Simulation summary

* cesium silver indium chloride double perovskite: revPBE cell volume per atom 32.5 Å^3/atom; vs experiment: volume 28.68 Å³/atom (213 K, diffraction)